{"compound": "orthorhombic GePt2Si", "space_group": "Pmn2_1", "method": "PET-OMat-S (machine-learned potential)", "volume per atom [Å^3/atom]": 16.1}
{"compound": "monoclinic CdMg2Se4Zn", "space_group": "Pm", "system": "+2% uniaxial strain along [100]", "method": "GGA-PBE", "volume per atom [Å^3/atom]": 27.0}
{"compound": "cubic Co2SiW", "space_group": "Fm-3m", "method": "vdW-DF-cx", "DOS within ~0.2 eV of E_F [states/eV per atom]": 1.400, "mean Fermi speed [10⁵ m/s]": 2.031, "spin polarization around the Fermi energy [%]": -42.32, "highest spin magnetic moment among all atomic sites [Bohr magnetons]": 0.340}
{"compound": "orthorhombic zinc indate (ZnIn2O4)", "space_group": "Pnma", "system": "+2.4% uniaxial strain along [100], other dimensions held", "method": "GGA-PBEsol", "computed energy band gap [eV]": 0.59}
{"compound": "Al2SSe", "system": "two-dimensional crystal", "method": "r²SCAN", "E_vac − E_CBM [eV]": 3.84}
{"compound": "monoclinic Mo7N8W", "space_group": "P2/m", "method": "SevenNet-0 (machine-learned potential)", "softest optical mode frequency at q = 0 (negative if unstable) [1/cm]": -100.5}
{"compound": "LaSn2Ge2", "space_group": "P-3m1", "method": "GGA-PBE", "DOS within ~0.2 eV of E_F [states/eV per atom]": 0.576}
{"compound": "KLaTiNbO6", "space_group": "F-43m", "method": "GGA-PBEsol", "density [g/cm3]": 5.605, "mean nearest-neighbour (NN) spacing [Å]": 2.128, "cell parameter a [Å]": 7.892, "mean Ti-site bond distance (CN = 6) [Å]": 1.958}
{"compound": "trigonal PbSSeZn", "space_group": "P3m1", "method": "LDA", "volume per atom [Å^3/atom]": 27.2}
{"compound": "cubic AlCuRu", "space_group": "F-43m", "system": "+3% biaxial strain in the (111) plane", "method": "r²SCAN", "volume per atom [Å^3/atom]": 15.1}
{"compound": "Sn3S5Se", "space_group": "P3m1", "system": "+3% uniaxial strain along [0001]", "method": "PBE+D3(BJ)", "hole eff. mass (directional harmonic avg.) [mₑ]": 0.514, "strain energy [meV/atom]": 1.247, "uniaxial normal stress (compression negative) [GPa]": 0.727}
{"compound": "B1 sodium fluoride", "system": "at 3 GPa", "method": "LDA", "volume per atom [Å^3/atom]": 11.0, "observed": "NaF (Fm-3m) at ambient pressure: volume = 12.44 Å³/atom (303 K, diffraction)"}
{"compound": "CdBrI", "system": "sheet", "method": "GGA-PBEsol", "remark": "doubtful", "ionisation energy [eV]": 6.44}
{"compound": "hexagonal MoSSe", "space_group": "P-6m2", "method": "PET-OMat-S+D3(BJ) (machine-learned potential)", "volume per atom [Å^3/atom]": 18.5}
{"compound": "tetragonal Ag4GeS2Se2", "space_group": "P-42_1m", "method": "GGA-PBEsol", "density [g/cm3]": 6.383, "mean nearest-neighbour (NN) spacing [Å]": 2.437, "cell parameter a [Å]": 6.137, "c [Å]": 10.03, "mean Ge-site bond distance (CN = 4) [Å]": 2.330}
{"compound": "tetragonal HfO8Zr3", "space_group": "P-4m2", "method": "GGA-PBE", "density [g/cm3]": 5.544, "mean nearest-neighbour (NN) spacing [Å]": 2.079, "cell parameter a [Å]": 4.025, "c [Å]": 10.73, "mean Zr-site bond distance (CN = 6) [Å]": 2.110}